We ran DFT-HSE06 on a CsMnBr3(10-10) slab (space group P63/mmc) (thickness t = 13.1 Å) (remark: not the ground state) and found that its calculated band-gap energy is 3.97 eV. When a neutral B-on-Al antisite in Fe6Al2B (space group P-62m) (27-atom cell) is calculated with DFT-r2SCAN, the density of electronic states g(E) within roughly 0.4 eV on either side of the Fermi level is 0.473 states/eV per atom, the spin polarization near E_F is -50.51 %, the total magnetization of the cell is 43.88 μ_B and the largest local magnetic moment (spin contribution) is 2.731 μ_B. We ran SevenNet-l3i5 (machine-learned potential) on Zr3Au3Cu2 (space group P-62m) (remark: doubtful: it relaxed to a cell whose proportions differ from the given one's by over 8%) and found that its bulk modulus K is 119 GPa. As measured, undoped Cu2SiS3 (Cc) has a band gap of 2.56 eV (powder). When Si-site vanadium in Cu2SiS3 (space group Cmc21) (1-in-6 replacement) is calculated with DFT-HSE06 (remark: doubtful), the calculated widest gap in the density of states around E_F is 0.795 eV. We ran DFT-PBEsol on Se_O (site 7 of 9) in La4LuScO9 (space group Cm) (1-in-18 replacement) and found that its avg. dopant–NN distance (3 neighbors) is 2.660 angstrom and its atomic volume change ΔΩ/Ω_0 is 8.835 %. We ran MACE-MPA-0 (machine-learned potential) on HfNb2Mo8 (space group C2/m) and found that its cell volume per atom is 16.6 Å3/atom. When V_Ta^0 (next to 4 Al and 8 Ta) in Ta2Al (space group I41/amd) (Al-rich case, periodic cell with 24 atoms) is calculated with DFT-PBEsol, the E_f is 2.49 eV. When RuGeSi (space group P4/nmm) is calculated with PET-MAD-S 1.6 (machine-learned potential), the formation enthalpy is -0.26 eV atom⁻¹. We ran DFT-PBEsol on a L12 Fe3Ga(311) slab (thickness t = 5.4 Å) and found that its surface energy is 2.55 J/m². When Sn2ZnO3 (space group Pmmn) is calculated with DFT (LDA), the calculated minimum direct band gap is 1.375 eV. When Ca2Ni3O8 (space group C2/m) is calculated with DFT-PBEsol, the formation enthalpy is -1.56 eV atom⁻¹. When Rb2CdFCl3 (space group Immm) is calculated with r²SCAN+D3(BJ)-ATM, the cell volume per atom is 27.2 Å3/atom. When Ru_In^0 in Ru2InSn (space group P4/mmm) (32-atom host supercell, chemical potentials taken from the elemental phases) is calculated with PET-OMat-S (machine-learned potential), the E_f is 1.33 eV. We ran DFT (LDA) on a Zr2ZnAl(010) slab (space group Amm2) (thickness t = 10.1 Å) (remark: doubtful: it includes the strain energy of another functional's geometry) and found that its surface energy is 1.86 J/m². When a Co2Ni3(10-11) slab (space group R-3m) (thickness t = 8.4 Å) is calculated with DFT-r2SCAN, the work function Φ is 4.59 eV. When a 2D form of Ti3VTe8 (space group R-3m) (layer count 1) is calculated with PET-OMat-S (machine-learned potential) (remark: doubtful: it includes the strain energy of another functional's geometry), the formation enthalpy is -0.61 eV atom⁻¹.